optB88-vdW run on cubic K3Bi in Fm-3m (remark: without LO-TO splitting) finished: highest optical phonon frequency at Γ = 114 cm^-1
DFT (PBE) run on TiTaC2 in R-3m, No. 166 finished: electronic density of states near the Fermi level (within about 0.2 eV) = 0.301 states/eV per atom, mean Fermi speed = 6.623 10⁵ m/s
DFT (PBEsol) run on AuCuAl4 in Cccm, No. 66 finished: volume = 15.8 Å^3/atom
PET-OMAD-S (machine-learned potential) run on zinc-blende cadmium monosulfide in F-43m, No. 216, under uniaxial strain of -1.5% in the [001] direction finished: volume = 24.7 Å^3/atom [observed: unstrained CdS (F-43m): volume = 24.81 Å³/atom (diffraction)]
DFT (PBEsol) run on CrBi2S2Te2, sheet, strained +1.5% along both in-plane axes finished: net spin moment = 0.57 μ_B/atom
DFT (PBEsol) run on LiCd2 in P6/mmm, on the lattice of LiAg2 finished: ⟨dNN⟩ = 2.694 Å, average nearest-neighbor distance at the 11-coordinate Cd site = 2.865 Å
DFT (PBEsol) run on C49-titanium disilicide, (001) plane strained biaxially by -0.75% finished: calculated energy band gap = 0.00 eV [observed: unstrained TiSi2 (C49, Cmcm): band gap = 0 eV (metallic, no gap)]
DFT (PBE) run on NbAl5 in P6_322, No. 182 finished: B0 = 105 GPa
MACE-MPA-0 (machine-learned potential) run on MnRuCo2Pt2Ni2 in P4/mmm finished: shear modulus (VRH average) = 101.3 GPa, Hill-averaged Young's modulus = 261.7 GPa, elastic stiffness constant C11 = 313.5 GPa, elastic stiffness constant C12 = 170.2 GPa, elastic stiffness constant C13 = 162.8 GPa, elastic stiffness constant C33 = 275.7 GPa
DFT (PBE) run on Ti2CrCo3 in P6_3/mmc, No. 194 finished: volume = 12.4 Å^3/atom
DFT (PBEsol) run on PtSn4 in Ccce, No. 68 finished: volume = 23.3 Å^3/atom [observed: volume = 23.39 Å³/atom (diffraction)]
PET-OMat-S (machine-learned potential) run on AlVC2 in P3m1, No. 156 finished: shear modulus (VRH average) = 52.76 GPa, Hill-averaged Young's modulus = 143.4 GPa, elastic stiffness constant C11 = 273.1 GPa, elastic stiffness constant C12 = 209.5 GPa, elastic stiffness constant C13 = 78.92 GPa, elastic stiffness constant C33 = 274.3 GPa
PW91 run on Cu7In3 in C2, No. 5, under uniaxial strain of +2% in the [010] direction finished: electronic density of states near the Fermi level (within about 0.2 eV) = 0.273 states/eV per atom
rev-vdW-DF2 run on ordered W0.5Mo0.5S2 in Cc, No. 9, lattice fixed to that of WMoSe4 finished: ⟨dNN⟩ = 2.443 Å, average nearest-neighbor distance at the 3-coordinate S site = 2.448 Å
DFT (PBE) run on TiWO2 in P-6, No. 174 finished: electronic density of states near the Fermi level (within about 0.4 eV) = 0.672 states/eV per atom
HSE06@PBE run on Sn3N4 (tritin tetranitride) in I-43d, No. 220 finished: calculated energy band gap = 0.62 eV [observed: Sn3N4 (γ, spinel, Fd-3m): band gap = 1.55 eV]
DFT-LDA run on Al3AsSb2 in P3m1, +3% biaxial strain in the (11-20) plane (remark: without LO-TO splitting) finished: highest optical phonon frequency at Γ = 341 cm^-1
DFT-LDA run on Ca4GeBr4 in P-43m, No. 215 finished: volume = 32.9 Å^3/atom
MACE-MPA-0 (machine-learned potential) run on GaAlNP in Pmm2, No. 25 finished: volume = 15.3 Å^3/atom
B3LYP run on Cu2WS2Se2 in P2, +3% uniaxial strain along [010] finished: calculated energy band gap = 2.22 eV
DFT (PBE) run on Ge2SeTe in R-3m finished: volume = 25.2 Å^3/atom
DFT (PBEsol) run on AlBN2 in P3m1, No. 156, (0001) plane strained biaxially by -0.8% finished: ε⊥ (normal to the (0001) plane) = 0.283 %
HSE06 hybrid DFT run on ordered Ge0.5Sn0.5SSe, sheet, strained +2.4% along both in-plane axes finished: conduction band minimum below the vacuum level = 5.47 eV
r2SCAN meta-GGA run on WMo3N4 in C2/m, +3% uniaxial strain along [010] finished: largest N–ligand distance in the first coordination shell = 2.220 Å, average transverse strain = -0.718 %